Calculated properties

Experimentally, unstrained Ba2LaNbO6 (C2/m) has a volume of 16.10 Å³/atom (diffraction).
Task: estimate the vdW-DF-cx result for Ba2LaNbO6 in C2/m, #12 (+3% [001] uniaxial strain).
Answer: average volume per atom 16.2 A^3/atom

Q: What does r²SCAN give for Li3N in P6/mmm (+1% biaxial strain in the (0001) plane)?
A: The effective mass of electrons is 0.35 m_0.

Task: estimate the PBEsol result for InGaAl2As2Sb2 in Pm, #6.
Answer: calculated band-gap energy 0.00 eV

Q: What does PBEsol give for NiAgCu2 in P21/m (-1% biaxial strain in the (010) plane)?
A: The electronic density of states near the Fermi level (within about 0.2 eV) is 0.497 states/eV per atom, the E_strained − E_unstrained is 1.873 meV per atom and the average in-plane stress (tensile positive) is -2.402 GPa.

Task: estimate the r²SCAN result for TaNbC in P2/m, #10.
Answer: calculated band-gap energy 0.00 eV

Q: What does r2SCAN+D3(BJ) give for WSeTe in P63mc, #186 (ε_biax = -1.5% in the (0001) plane)?
A: The calculated lowest direct band-gap energy E_dir is 1.599 eV.

Q: What does PBE+D3 give for In2PAs in P-4m2, #115 (ε_biax = +1.2% in the (001) plane)?
A: The E_strained − E_unstrained is 1.725 meV per atom and the average in-plane stress (tensile positive) is 0.825 GPa.

Q: What does RPBE give for HfZr2GeO8 in Pmm2?
A: The calculated band-gap energy is 1.01 eV.

Experiment gives unstrained LaAlO3 (Pm-3m) a volume of 11.11 Å³/atom (diffraction).
Task: estimate the r²SCAN result for cubic LaAlO3 in Pm-3m (+1% biaxial strain in the (111) plane).
Answer: average volume per atom 11.0 A^3/atom

Experiment gives Sb2O4 (cervantite, Pna21) a formation enthalpy of -907.5 kJ/mol, or -1.568 eV/atom (298.15 K).
Q: What does PBE give for antimony tetroxide (SbO2) in P42/mnm, #136?
A: The formation energy is -0.97 eV per atom.

Measurements on unstrained ZrCo6Ge6 (P6/mmm) find a volume of 13.32 Å³/atom (diffraction).
Task: estimate the WC result for ZrCo6Ge6 in P6/mmm, #191 (ε_biax = +1.6% in the (11-20) plane).
Answer: average volume per atom 13.2 A^3/atom

Q: What does PW91 give for VTaO4 in P-4m2, #115 (remark: doubtful: the gap is so narrow that the bands may be crossed or inverted)?
A: The calculated band-gap energy is 0.11 eV.

Task: estimate the PBE result for ScGaAl2O6 in P-3m1, #164 (fixed ScInAl2O6 cell).
Answer: calculated lowest direct band-gap energy E_dir 2.651 eV

Q: What does PET-OMat-S (machine-learned potential) give for Li3AuCl4 in I4/mmm, #139 (remark: without LO-TO splitting)?
A: The highest phonon wavenumber at q = 0 (without LO–TO splitting) is 234 cm⁻¹.

Task: estimate the AM05 result for Ge3Si3N8 in R3.
Answer: effective mass of electrons 0.40 m_0

Q: What does r2SCAN0 give for Cs2Tl2Br3Cl3 in Fmm2, #42 (-1.6% [010] uniaxial strain)?
A: The calculated band-gap energy is 1.97 eV.

In the lab, SrF2 (Fm-3m) shows a static permittivity of 6.3 (fluorite, 200 K).
Task: estimate the PBEsol result for cubic strontium fluoride in Fm-3m, #225.
Answer: low-frequency dielectric constant 7.3

Q: What does r²SCAN give for GaBP2 in R3m, #160?
A: The lowest optical phonon frequency at Γ (imaginary shown as negative) is 131.2 cm⁻¹.

Q: What does SevenNet-0 (machine-learned potential) give for Si5GeP8 in Pm, #6 (ε_biax = -3% in the (010) plane)?
A: The average volume per atom is 20.4 A^3/atom.

Q: What does LDA give for ScCu2InO4 in P-3m1, #164?
A: The VRH shear modulus G is 42.77 GPa, the VRH Young's modulus is 117.5 GPa, the elastic stiffness coefficient c11 is 210.2 GPa, the elastic stiffness coefficient c12 is 83.00 GPa and the elastic stiffness coefficient c13 is 121.9 GPa.

Q: What does PBEsol give for Ce4MnFe3Si4 in P-4m2, #115?
A: The formation energy is -0.61 eV per atom.

Q: What does LDA give for Re2STe3 in P-3m1?
A: The electronic density of states near the Fermi level (within about 0.4 eV) is 0.708 states/eV per atom.

Task: estimate the PBE result for MnZnPI in P3m1 (remark: not the ground state).
Answer: average volume per atom 23.5 A^3/atom

Q: What does PBE give for Sr2TiSnO6 in P4/mmm, #123 (remark: doubtful)?
A: The calculated lowest direct band-gap energy E_dir is 2.948 eV.

Task: estimate the PBE+D3(BJ) result for TaMo2ReS8 in Pmm2, #25 (ε_biax = +2% in the (010) plane).
Answer: harmonic mean of the directional hole effective masses 0.654 m_0, E_strained − E_unstrained 11.30 meV per atom and average in-plane stress (tensile positive) 5.196 GPa

Q: What does HSE06@PBE give for HfZr2O6 in P-3m1, #164 (pressurized to 8 GPa)?
A: The calculated lowest direct band-gap energy E_dir is 5.648 eV.

Task: estimate the r²SCAN result for IrRhNiAl3 in P4mm, #99.
Answer: average volume per atom 12.8 A^3/atom

Q: What does PBEsol give for SrLaFe2O6 in R32, #155?
A: The total magnetic moment per atom is 0.63 μB per atom.

Task: estimate the PET-OMAD-S (machine-learned potential) result for Rb2AgInBr6 in Fm-3m (on the lattice of Cs2AgInBr6).
Answer: VRH shear modulus G 8.26 GPa, VRH Young's modulus 22.26 GPa, elastic stiffness coefficient c11 40.18 GPa, elastic stiffness coefficient c12 16.36 GPa, elastic stiffness coefficient c44 6.44 GPa and Poisson's ratio ν_H in the Hill approximation 0.347

Task: estimate the PBE result for Hf2TiVO8 in Cmm2, #35 (remark: doubtful: it includes the strain energy of another functional's geometry).
Answer: formation energy -3.10 eV per atom

Task: estimate the MACE-MPA-0 (machine-learned potential) result for Fe5Co4Ni in R-3m.
Answer: lowest optical phonon frequency at Γ (imaginary shown as negative) 111.9 cm⁻¹

Task: estimate the PBE+U result for Na3GdAu2In6 in P63/mmc, #194.
Answer: average volume per atom 26.2 A^3/atom